DFT results

Formula  Symmetry  Case  Functional  Remark  Result  experiment
LiYFe  Pnma  -  PBE  -  lattice constant a 7.213 Å; lattice constant b 3.986 Å; lattice constant c 16.28 Å  -
LiCuS  P63/mmc  -  PBE  without LO-TO splitting  highest zone-center phonon frequency 347 cm-1  -
HfSiO4  Cmmm  -  PBEsol+U  -  volume 10.1 Å³/atom  HfSiO4 (I41/amd): volume 10.73 Å³/atom (diffraction)
HfSnO2S  P4/mmm  at 2 GPa  PET-OMat-S (machine-learned potential)  -  volume 17.1 Å³/atom  -